ScV2Al20 (Fd-3m): calculated and measured properties

Debye temperature
- calculated, r²SCAN: 581 K
- experiment: 536 K (CeCr2Al20-type cubic, ceramic, calorimetric, heat capacity)

Volume
- calculated, BEEF-vdW: 16.25 Å³/atom
- calculated, r²SCAN: 15.97 Å³/atom
- experiment: 16.56 Å³/atom (diffraction)